First-principles data

A neutral tin monovacancy (site 2 of 2) in Pt-Ga-Sn compound Pt₁₂GaSn₃ (P4/mmm, no. 123) (supercell size: 32 atoms, reference: pure elements) was studied in r2SCAN meta-GGA, where its formation enthalpy equals 2.65 eV.

Within r2SCAN meta-GGA, WC-type RuB is found to have a cell volume per atom of 10.1 Å3/atom.

Within HSE12, the (110) surface of Cu2HgGeSe2Te2 (Fmm2) (14.9 Å film) (remark: doubtful: it includes the strain energy of another functional's geometry) is found to have a surface energy γ of 0.49 J/m2.

the silver chromium titanium sulfide AgCrTiS₄ (P2, no. 3) was studied in r2SCAN meta-GGA, where its cell length a equals 5.994 Å, its lattice parameter b equals 6.937 Å and its unit-cell edge length c equals 6.458 Å.

A neutral Mo-on-Co antisite (site 2 of 2) in Mo2Ru3Co3 (Amm2) (32-atom cell, from the pure elements) was studied in HSE06 hybrid DFT (remark: doubtful: it includes the strain energy of another functional's geometry), where its formation enthalpy equals -0.06 eV.

F substituting for O (2-fold site) in MnHfAs2O8 (I-4m2) (1 in 24) was studied in DFT (PBEsol) (remark: not the ground state), where its total spin moment ms of the cell equals 14 μB and its largest atomic spin magnetic moment equals 4.128 μB.

Within DFT (PBEsol), Zn₂Pd₄Pt₂TaSc₇ (Cm, no. 8) (middle dopant–dopant configuration) is found to have a density of states within about 0.4 eV of the Fermi energy of 0.773 states/eV per atom.

Within SevenNet-0 (machine-learned potential), the (101) surface plane of Ta-V-Mo compound Ta₅VMo₄ (P4/mmm, no. 123) (slab thickness = 9.4 Å) is found to have a surface energy γ of 3.10 J/m2.

Within HSE06 hybrid DFT, the gallium tantalum niobium oxide Ga₄Ta₃NbO₁₆ (C2, no. 5) is found to have a mean interatomic distance between tantalum and its 6 nearest neighbouring atoms of 1.995 Å and a mean interatomic distance between niobium and its 6 nearest neighbouring atoms of 1.994 Å.

Within HSE12s, the (100) surface plane of La-Ag-Zn compound LaAg₂Zn₂ (I4/mmm, no. 139) (slab thickness = 6.4 Å) is found to have a computed E_gap of 0.00 eV.

Within r2SCAN meta-GGA, a neutral niobium monovacancy (next to 2 Cu, 10 Nb and 2 Ni) in Nb-Ni-Cu compound Nb₆NiCu (I4/mmm, no. 139) (32 atoms/cell) is found to have a density of states within about 0.4 eV of the Fermi energy of 0.929 states/eV per atom.

Within r2SCAN meta-GGA, a bismuth-on-tin substitution in Ta-Sn compound Ta₃Sn (P4/mmm, no. 123) (on 1 of 8 sublattice sites) is found to have a cell length a of 4.430 Å, a unit-cell edge length c of 3.797 Å, a ⟨d⟩ from the doped site to its 12 NNs of 3.012 Å and a volume change per atom of 0.543 %.

An indium-on-copper substitution (site 1 of 2) in strontium copper oxide Sr₂Cu₃O₅ (Cmmm, no. 65) (on 1 of 12 sublattice sites) was studied in HSE06 hybrid DFT, where its substitutional energy equals -1.33 eV.

the potassium thallium telluride KTlTe₂ (I4/mcm, no. 140) was studied in HSE06 hybrid DFT, where its computed E_gap equals 0.80 eV.

The (101) surface of NiAuIn4 (P4/mmm) (3.7 Å film) was studied in r2SCAN meta-GGA, where its mean distance to the closest neighbouring atom equals 2.619 Å, its film thickness (nucleus to nucleus) equals 1.667 Å and its minimum interatomic distance equals 2.556 Å.

Within optB86b-vdW, a neutral W-on-Mo antisite in WMoSe4 (R3m) (24-atom cell) is found to have a computed maximum bandgap in the neighbourhood of the Fermi energy of 0.955 eV and a computed HOMO-LUMO gap of 0.955 eV. Measurements on Mo0.5W0.5Se2 (monolayer, P63/mmc) find an optical gap of 1.57 eV (monolayer, 300 K, photoluminescence).

CoSBr (C2/m, no. 12) was studied in MACE-MPA-0 (machine-learned potential) (remark: doubtful: it includes the strain energy of another functional's geometry), where its E_f equals -0.43 eV atom⁻¹.

A (101) film of TaAu (about 8 Å thick ({221} on the underlying cubic axes), with Hg for the outermost Au) was studied in WC, where its density of states within about 0.2 eV of the Fermi energy equals 0.719 states/eV per atom.

Within r2SCAN meta-GGA, the rubidium vanadium nitride RbVN₂ (Fd-3m, no. 227) is found to have a cell length a of 8.241 Å.

Within DFT (PBEsol), the (110) surface plane of Sc-Ru-Al compound Sc₃Ru₂Al (P4/mmm, no. 123) (slab thickness = 4.6 Å) is found to have a work function φ of 4.04 eV.

Within vdW-DF-cx, a neutral scandium monovacancy (site 1 of 2) in yttrium scandium indium nitride Y₄Sc₃InN₈ (P2/m, no. 10) (32 atoms/cell) (remark: doubtful: the moment doesn't fit the electron count, so bands are partly filled on this k-mesh) is found to have a computed maximum bandgap in the neighbourhood of the Fermi energy of 0.661 eV and a computed HOMO-LUMO gap of 0.000 eV.

Within r2SCAN+D4, an atomically thin sheet of ordered Sb₂S₀.₅Te₂.₅ (Cm, no. 8) (3-layer stack) is found to have a cleavage energy of 0.25 J/m2.

the Ru-Sn-Pb compound RuSnPb (Ima2, no. 46) was studied in DFT (PBEsol), where its density of states within about 0.4 eV of the Fermi energy equals 0.764 states/eV per atom, its shear modulus (VRH average) equals 56.92 GPa, its modulus of elasticity (Hill average) equals 147.4 GPa, its maximum phonon frequency at Γ (simulation cell) equals 206.7 cm⁻¹, its mixing enthalpy with respect to I4/mcm RuSn₂ and I4/mcm RuPb₂ equals 16.16 meV atom⁻¹ and its Hill-averaged Poisson ratio equals 0.295.

Within r2SCAN+SOC, a TiPSe(001) slab (Immm, no. 71) (slab thickness = 12.0 Å) (remark: doubtful: it includes the strain energy of another functional's geometry) is found to have a surface energy γ of 1.43 J/m2.

A calcium-on-titanium substitution in cubic Laves phase Co₂Ti (on 1 of 8 sublattice sites) was studied in HSE06 hybrid DFT, where its substitutional energy equals 2.11 eV.

A neutral aluminum-on-ruthenium antisite defect (14-fold site) in Ru-Pt-Al compound Ru₃PtAl₄ (R-3m, no. 166) (32 atoms/cell) was studied in MGGAC, where its density of states within about 0.4 eV of the Fermi energy equals 0.208 states/eV per atom.

Within r2SCAN meta-GGA, the (11-20) surface plane of Ru-Co-Cu compound RuCo₃Cu (R3m, no. 160) (slab thickness = 6.3 Å) is found to have a computed E_gap of 0.00 eV.

A thallium-on-indium substitution in Nb-In compound NbIn (I4/mmm, no. 139) (on 1 of 12 sublattice sites) was studied in r2SCAN+SOC (remark: doubtful: the cells may differ in a second way, such as a distortion that only some of them made, so their differences needn't come from the stated change), where its density of states within about 0.4 eV of the Fermi energy equals 0.578 states/eV per atom.

Within r2SCAN meta-GGA, Ta₂NbZrSiGe (Imm2, no. 44) is found to have an E_f of -0.58 eV atom⁻¹.

A sheet of Sn2S3Te was studied in r2SCAN meta-GGA, where its cell length a equals 3.802 Å, its lattice parameter b equals 6.522 Å and its thickness between the outermost atoms equals 3.293 Å.

A neutral aluminum monovacancy in Zr-Ga-Al compound ZrGaAl₂ (I4/mmm, no. 139) (36 atoms/cell) was studied in r2SCAN+SOC, where its density of states within about 0.4 eV of the Fermi energy equals 0.362 states/eV per atom.

Within optB88-vdW, ZrIrP (P31m) is found to have a density of states within about 0.4 eV of the Fermi energy of 0.572 states/eV per atom.